Calculated properties

[DFT-PBE] NiAs-type PtSb (P63/mmc): volume = 21 Å³/atom; vs experiment: volume = 20.20 Å³/atom (diffraction)